formula & symmetry & system & experiment & theory & remark & result \\
\hline
SrZn2P2 & P-3m1 & at 6 GPa & - & PET-MAD-S 1.6 (machine-learned potential) & - & average lattice thermal conductivity at 300 K 14.87 W/m·K; κph(300 K) perpendicular to the c axis 16.55 W/m·K; lattice contribution to the c-axis thermal conductivity at 300 K 11.53 W/m·K; mean κ_lat of the monoisotopic crystal at T = 300 K 16.28 W/m·K \\
TiFeNiAl & F-43m & - & - & DFT-PBEsol & - & bulk elastic modulus 187 GPa \\
GeTe3 & P4/mmm & - & - & SCAN & - & volume per atom 29.3 Å^3/atom \\
YAl3Si2O10 & Pnn2 & - & - & DFT-PBEsol & - & lowest ω_opt(Γ) (< 0 if imaginary) -173.7 cm⁻¹; mean electronic dielectric constant ε∞ 2.958; long-wavelength refractive index n∞ averaged over polarisation directions 1.720 \\
Bi3Tl3Se2STe3 & Cm & - & - & sX-LDA & - & theoretical direct band gap 0.423 eV; hole eff. mass (directional harmonic avg.) 0.136 m_0 \\
Mg3ZnO4 & P4/mmm & - & - & RPA@r²SCAN & - & formation enthalpy -2.71 eV per atom \\
Ba3Hf3Sb2P4 & P-1 & - & - & hybrid DFT (HSE06) & - & volume per atom 27.0 Å^3/atom \\
KAgAcScSe4 & P2/m & - & - & DFT-PBEsol & - & VRH shear modulus G 18.88 GPa; VRH Young's modulus 50.08 GPa; frequency of the highest optical mode at Γ in the computed cell 233.1 cm⁻¹; Poisson's ratio (Voigt–Reuss–Hill average) 0.326; longitudinal wave velocity of the polycrystalline aggregate 3.553 km s⁻¹; S-wave velocity of the polycrystalline material 1.804 km s⁻¹ \\
Pt6AuSb & Fm-3m & - & - & SCAN & - & volume per atom 15.7 Å^3/atom \\
SnSi2 & I-4m2 & -1% biaxial strain in the (001) plane & - & hybrid DFT (HSE06) & - & theoretical direct band gap 0.884 eV \\
LaZn2GaAl & Imm2 & - & - & MACE-MPA-0 (machine-learned potential) & - & lowest ω_opt(Γ) (< 0 if imaginary) 67.13 cm⁻¹ \\
stannite Cu2CdSiTe4 & - & - & - & DFT (r2SCAN) & - & formation enthalpy -0.23 eV per atom \\
Sc2S2Te & Immm & - & - & PET-OMAD-S (machine-learned potential) & - & formation enthalpy -1.71 eV per atom \\
CrSn2 & P6222 & - & - & DFT (LDA) & not the ground state & net magnetization 1.17 μB/atom \\
TiCu2 & Cmcm & - & - & r²SCAN+rVV10 & - & formation enthalpy -0.12 eV per atom \\
Cs4Si2AsP3 & Cm & - & - & DFT-PBEsol & - & formation enthalpy -0.52 eV per atom \\
Ni3CuSn2 & P6/mmm & - & - & DFT (LDA) & doubtful: it includes the strain energy of another functional's geometry & formation enthalpy -0.05 eV per atom \\
nickel tungstate & P2/c & - & volume 10.65 Å³/atom (diffraction) & DFT (r2SCAN) & not the ground state & volume per atom 10.6 Å^3/atom \\
WRe2S5Te & P3m1 & - & - & DFT (LDA) & - & density of states N(E) averaged over approximately EF ± 0.2 eV 0.566 states/eV per atom; maximum site-projected spin moment 0.000 Bohr magnetons \\
BaSrHgP2 & Cmc21 & - & - & PBE0 & without LO-TO splitting & highest phonon wavenumber at q = 0 (without LO–TO splitting) 256 cm⁻¹ \\
ZrMo2Se8 & P-3m1 & - & - & MS1 & doubtful: it includes the strain energy of another functional's geometry & formation enthalpy -0.21 eV per atom \\
AuBiF4 & I41/amd & - & - & DFT (r2SCAN) & - & volume per atom 15.5 Å^3/atom \\
ScW2B6 & P6/mmm & - & - & DFT-PBEsol & - & C44 218.9 GPa; Poisson's ratio (Voigt–Reuss–Hill average) 0.232; longitudinal wave velocity of the polycrystalline aggregate 7.472 km s⁻¹; S-wave velocity of the polycrystalline material 4.415 km s⁻¹; Debye temperature ΘD from the average sound velocity 705.2 K \\
YGaN2 & R3m & on the lattice of ScGaN2 & - & PET-OMat-S (machine-learned potential) & without LO-TO splitting & highest phonon wavenumber at q = 0 (without LO–TO splitting) 762 cm⁻¹ \\
ZnAlB4 & Immm & - & - & PBEsol+D3 & - & density of states N(E) averaged over approximately EF ± 0.2 eV 0.132 states/eV per atom \\
ScAl4AgSe8 & R3m & - & - & DFT-PBEsol & - & formation enthalpy -0.88 eV per atom \\
La2W4PbSiGe2C2 & I4mm & - & - & hybrid DFT (HSE06) & - & bulk elastic modulus 170 GPa \\
Zr8AgAuIn2 & C2/m & +3% biaxial strain in the (001) plane & - & PET-MAD-S 1.6 (machine-learned potential) & - & volume per atom 21.9 Å^3/atom \\
Cd3Ir2Ag & P4/mmm & - & - & DFT (r2SCAN) & - & lattice parameter along the a axis 3.270 Å; lattice parameter c 9.612 Å; theoretical density 13.40 g/cm3; nearest-neighbor distance averaged over all atoms 2.789 Å; avg. distance from Cd to its 14 NNs 3.000 Å \\
NbRhCo4 & F-43m & - & - & DFT-PBEsol & - & formation enthalpy -0.16 eV per atom \\
RhPd & R-3m & - & - & DFT-PBEsol & - & theoretical Eg 0.00 eV \\
HfSnPtSe6 & P312 & - & - & DFT (r2SCAN) & - & hole eff. mass (directional harmonic avg.) 0.942 m_0 \\